Computed values

| formula | space group | case | functional | remark | calculated VBM–CBM gap [eV] | measured |
|---|---|---|---|---|---|---|
| WS2 | - | sheet, +0.5% uniaxial strain in its plane, at right angles to a shortest lattice vector | HSE06@PBE | - | 2.46 | - |
| moncheite (PtTe₂) | - | (101̄0)-plane biaxial strain: -1% | rev-vdW-DF2 | - | 0.00 | PtTe2 (1T monolayer, P-3m1): band gap 0.51 eV (monolayer, film, scanning tunneling spectroscopy) |
| In₂Ga₄ScAlSe₁₂ | P1, No. 1 | (010)-plane biaxial strain: -0.75% | GGA-PBE | - | 0.68 | - |
| Pb8Se7Te | C2/m | - | r²SCAN | - | 0.62 | - |
| TaVO₅ | P2/m, No. 10 | under 10 GPa | BLYP | - | 0.60 | - |
| Y₂AlN₃ | Immm, No. 71 | - | HSE | - | 1.65 | - |
| NaCl-type NaBr | - | under 1.5 GPa | GW (G0W0@PBE) | - | 6.81 | NaBr (rock-salt, Fm-3m) at ambient pressure: band gap 7.5 eV (approximate) |
| Na2CoGaO4 | C2/m | +0.8% uniaxial strain along [010] | HSE03 | - | 3.97 | - |
| ScGa₂AlO₆ | R3, No. 146 | - | GW (G0W0@PBEsol) | - | 6.12 | - |
| L12 YAl3 | Pm-3m | - | DFT-LDA | - | 0.00 | - |
| α-SnO | P4/nmm, No. 129 | (001)-plane biaxial strain: -3.6% | LAK | - | 0.00 | unstrained SnO (P4/nmm): band gap 0.7 eV (indirect, optical absorption) |
| Si2CGe | I-42d | -1.5% biaxial strain in the (100) plane | PBE0@PBE | doubtful: the step to a band edge, which was taken from another method's bands, may not hold here | 1.52 | - |
| Ba₂HfPbO₆ | P4/mmm, No. 123 | (001)-plane biaxial strain: +3% | r²SCAN | - | 0.41 | - |
| La₃Y₃TaNbO₁₄ | P1, No. 1 | - | DFT-LDA | - | 3.15 | - |
| cubic SrHfO3 | Pm-3m | - | r²SCAN | - | 4.34 | band gap 6.1 eV (cubic perovskite) |
| beta-Si₃N₄ | P6₃/m, No. 176 | - | PBE+D3(BJ) | - | 4.32 | Si3N4 (amorphous): band gap 5.0 eV (298 K) |
| NaCuSe | P4/nmm, No. 129 | - | GGA-PBE | doubtful: so small a gap may close between the k-points | 0.02 | - |
| MgLaHg₂ | Fm3̄m, No. 225 | under uniaxial strain of -1% in the [110] direction | GGA-PBE | - | 0.00 | - |
| NaAg₃Li₄S₄ | P4̄3m, No. 215 | (001)-plane biaxial strain: -1% | HSEsol | - | 2.02 | - |
| Ag₃PS₄ | Pmn2₁, No. 31 | - | GGA-PBEsol | - | 1.02 | band gap 2.43 eV (powder, diffuse reflectance) |
| Fe₂CoNi | P4/mmm, No. 123 | under uniaxial strain of -0.75% in the [100] direction | GGA-PBEsol | - | 0.00 | - |
| Ba4Ta2O9 | P63/m | - | GGA-PBEsol | - | 4.14 | - |
| δ-MoN | P63mc | +2% uniaxial strain along [0001] | GGA-PBE | - | 0.00 | unstrained MoN (hexagonal, ordered, P63mc): band gap 0 eV (a metal, no gap) |
| SiSe₂ | P3̄m1, No. 164 | - | GW (G0W0@PBE) | - | 1.01 | SiSe2 (phase not stated): band gap 2.4 eV |
| CdHgSnS₄ | I4̄, No. 82 | - | PBE0 | - | 2.59 | - |
| h-BN | - | (0001)-plane biaxial strain: +1.5% | HSE06@PBE | - | 4.70 | unstrained BN (h-BN, P63/mmc): band gap 6.1 eV |
| Ca₂TiSiO₆ | P4/mmm, No. 123 | under uniaxial strain of -1.5% in the [001] direction | PW91 | - | 2.16 | - |
| Y3LuO6 | R3 | on the lattice of Y3ScO6 | GGA-PBEsol | - | 4.35 | - |
| Sn3SiGe4 | P3m1 | -2.4% biaxial strain in the (11-20) plane | optB88-vdW | - | 0.00 | - |
| rock-salt PbTe | Fm-3m | - | PBEsol0 | - | 1.50 | band gap 0.29 eV (NaCl type, at L) |
| ordered Sb₂S₀.₅Te₂.₅ | Pm, No. 6 | under uniaxial strain of -1.5% in the [001] direction | PBE0 | - | 0.80 | - |
| GaAlN2O8 | C2 | +0.8% biaxial strain in the (001) plane | PBE+D3(BJ) | - | 4.22 | - |